With HSE, we obtain for diamond cubic elemental tin (uniaxial strain ε = -3% along [110]) (remark: doubtful) a calculated band gap of 0.29 eV. As measured, unstrained Sn (α, Fd-3m) has a band gap of 0.0 eV (300 K). With r²SCAN, we obtain for HfTa3Ti6Ir2 in #160 a DOS near EF (about ±0.4 eV) of 0.848 states/eV per atom, a maximum phonon frequency at Γ (simulation cell) of 413.5 1/cm and a mixing enthalpy with respect to R-3m Ta2Ti3Ir and R-3m Hf2Ti3Ir of 2.110 meV per atom. Calculations on AlPS2Se2 in P1 with r²SCAN yield a frequency of the lowest Γ-point optical mode (negative values denote imaginary frequencies) of 76.08 1/cm, an average high-frequency dielectric constant of 5.277 and a long-wavelength index of refraction (isotropic average) of 2.297. With DFT-LDA, we obtain for VCr2 in I4/mmm a volume per atom of 11.3 Å³/atom. With HISS+SOC, we obtain for WRu3 in Pm-3m (remark: doubtful: it includes the strain energy of another functional's geometry) a relative energy vs. the P63/mmc polymorph of 57.22 meV per atom. With r²SCAN+D3(BJ), we obtain for AsNS2F6 in #12 (pressure: 1.5 GPa) a cell length a of 9.235 angstrom, a b lattice parameter of 6.093 angstrom, a mass density of 3.078 g/cm3, an average distance from each atom to its closest neighbor of 1.663 angstrom, a minimum first-shell coordination distance d_min of As of 1.735 angstrom and a maximum first-shell bond length around arsenic of 1.740 angstrom. In the lab, AsNS2F6 (C2/m) shows a = 9.554, b = 6.597, c = 5.302 Å (single crystal, 293 K, single-crystal X-ray diffraction, on the paper's own axes). In the lab, AsNS2F6 (monoclinic, C2/m) at ambient pressure shows a density of 2.66 g/cm³ (single crystal, 293 K, X-ray density, X-ray diffraction). With PBEsol+SOC, we obtain for Ti5CrSe6 in #162 (remark: doubtful: the cell and its end members may not have kept one structure) a mixing enthalpy with respect to P63/mmc TiSe and P63/mmc CrSe of 30.34 meV per atom. Calculations on BeAg2GeS4 in I-42m with DFT-LDA yield a volume per atom of 18.6 Å³/atom. With r²SCAN, we obtain for ordered Si0.5Sn0.5 in #44 (uniaxial strain ε = -4.5% along [001]) a cell length a of 4.283 angstrom, a b lattice parameter of 7.474 angstrom, a length of lattice vector c of 6.993 angstrom, a mass density of 4.356 g/cm3, an average distance from each atom to its closest neighbor of 2.474 angstrom and a minimum first-shell coordination distance d_min of Si of 2.363 angstrom. Calculations on MoRh2Zn in #139 with r²SCAN yield a DOS near EF (about ±0.2 eV) of 0.608 states/eV per atom, a Fermi velocity averaged over the Fermi surface of 3.375 10⁵ m/s, an intraband plasma frequency ωp (isotropic average) of 3.989 eV, an in-plane Drude plasma frequency of 3.967 eV, an unscreened plasma frequency along c of 4.033 eV and a (ρλ)_avg over directions of 13.55 10⁻¹⁶ Ω m². With DFT-LDA, we obtain for Au3C in R-3m a calculated band gap of 0.00 eV. With rVV10, we obtain for SrOBr in C2/m (remark: doubtful) a CBM effective mass of 1.66 m₀. With r²SCAN, we obtain for WNi6Zn in P4/mmm (+2% biaxial strain in the (001) plane) an ε⊥ (normal to the (001) plane) of -2.349 %. Calculations on Cd3Hg3Se2Te4 in #8 (uniaxial strain ε = +1.2% along [010]) with r²SCAN yield a frequency of the lowest Γ-point optical mode (negative values denote imaginary frequencies) of 18.34 1/cm. With r²SCAN, we obtain for Sc3In2YN6 in Amm2 an enthalpy of formation of -1.34 eV/atom. With r²SCAN, we obtain for Ti4MoCu3 in #123 an enthalpy of formation of -0.11 eV/atom.